* rhombohedral PdCoOSe in R3m, No. 160, +0.75% uniaxial strain along [0001]: GGA-PBEsol volume 13.7 Å³ per atom
* orthorhombic FeCoPdNi in Pmmm, No. 47, -1.5% uniaxial strain along [010]: GGA-PBEsol volume 11.8 Å³ per atom
* hexagonal GaNbC₂ in P6₃mc, No. 186, +3% biaxial strain in the (11-20) plane: WC volume 13.8 Å³ per atom
* orthorhombic InSbTeSe in Ima2, No. 46: GGA-PBEsol volume 28.2 Å³ per atom
* C15 NaPt₂ in Fd3̄m, No. 227: GGA-PBE volume 18.1 Å³ per atom [experiment: volume = 17.45 Å³/atom (diffraction)]
* BaH2 in Fm-3m: MACE-MPA-0+D3(BJ) (machine-learned potential) volume 20.3 Å³ per atom [experiment: BaH2 (Pnma): volume = 18.54 Å³/atom (diffraction)]
* tetragonal MgNb₂O₆ in P4₂/mnm, No. 136, -1% biaxial strain in the (001) plane: MACE-MPA-0 (machine-learned potential) volume 11.7 Å³ per atom [experiment: unstrained MgNb2O6 (Pbcn): volume = 11.31 Å³/atom (diffraction)]
* B1 GeC: SevenNet-0 (machine-learned potential) volume 10.4 Å³ per atom
* AlNbO4 in Cmmm: MACE-MPA-0 (machine-learned potential) volume 10.7 Å³ per atom
* tetragonal ordered Si₀.₅Ge₀.₅ in I4̄m2, No. 119: GFN1-xTB (tight binding) volume 17.9 Å³ per atom
* tetragonal Pb₂ZrTiO₆ in I4mm, No. 107, +2% biaxial strain in the (100) plane: GGA-PBEsol volume 13.7 Å³ per atom
* tetragonal Hg₂SnSe₄ in I4̄, No. 82: MACE-MPA-0+D3(BJ) (machine-learned potential) volume 28.2 Å³ per atom [experiment: volume = 27.55 Å³/atom (diffraction)]
* RbInH4 in I-4m2: PET-OMAD-S (machine-learned potential) volume 18.5 Å³ per atom
* Pb4Sn2S4TeSe in Amm2, +0.5% biaxial strain in the (001) plane: GGA-PBE volume 29.7 Å³ per atom
* GaB3N4 in Imm2, at 3 GPa: r2SCAN+D3(BJ) volume 9.7 Å³ per atom
* Cd3BN3 in P4/mmm: r²SCAN volume 13.4 Å³ per atom
* trigonal Te in P3₂21, No. 154, at 4 GPa: PET-OMAD-S (machine-learned potential) (remark: doubtful) volume 28.8 Å³ per atom [experiment: Te (P3121) at ambient pressure: volume = 33.94 Å³/atom (diffraction)]
* orthorhombic MgPbSn in Fmmm, No. 69: r²SCAN volume 26.4 Å³ per atom
* half-Heusler TiPtGe in F-43m, +0.5% biaxial strain in the (111) plane: GGA-PBEsol volume 17.4 Å³ per atom
* trigonal TlIn₂P₃ in P3m1, No. 156, +1.5% uniaxial strain along [1-100]: SevenNet-l3i5 (machine-learned potential) volume 27.1 Å³ per atom
* hexagonal Ti₆BSnSi in P6̄, No. 174: revPBE volume 16.1 Å³ per atom
* monoclinic Mg₄SnSiO₈ in C2/m, No. 12: rigid-ion Morse (force field) volume 10.9 Å³ per atom
* macedonite (PbTiO₃), +1% uniaxial strain along [001]: GGA-PBEsol volume 12.7 Å³ per atom [experiment: unstrained PbTiO3 (P4mm): volume = 12.67 Å³/atom (158 K, diffraction)]
* cubic SrHF in F4̄3m, No. 216: r²SCAN volume 16.4 Å³ per atom
* cubic Ca₃PCl₃: PBE+D3 volume 25.9 Å³ per atom [experiment: volume = 26.22 Å³/atom (diffraction)]
* triclinic Hf₂ZrSi₃N₈ in P1, No. 1, +2% biaxial strain in the (010) plane: GGA-PBEsol volume 11.8 Å³ per atom
* rhombohedral VCr₂AlO₆ in R3, No. 146, -2% biaxial strain in the (0001) plane: SevenNet-0+D3(BJ) (machine-learned potential) (remark: not the ground state) volume 9.8 Å³ per atom
* hexagonal WSi2 in P6222, -2.4% biaxial strain in the (0001) plane: GGA-PBE volume 13.2 Å³ per atom [experiment: unstrained WSi2 (I4/mmm): volume = 13.48 Å³/atom (diffraction)]
* MnFePtCo in P4mm: GGA-PBEsol (remark: doubtful) volume 12.4 Å³ per atom
* tetragonal Tl₂Ba₂CuO₆: GGA-PBE volume 16.5 Å³ per atom [experiment: Tl2Ba2CuO6 (Cmce): volume = 15.87 Å³/atom (diffraction)]
* trigonal ordered Mg₀.₅Cd₀.₅Te in P3m1, No. 156, at 8 GPa: GGA-PBEsol volume 29.2 Å³ per atom
* monoclinic Sn₂GeSiO₈ in C2/m, No. 12: SevenNet-l3i5 (machine-learned potential) volume 10.7 Å³ per atom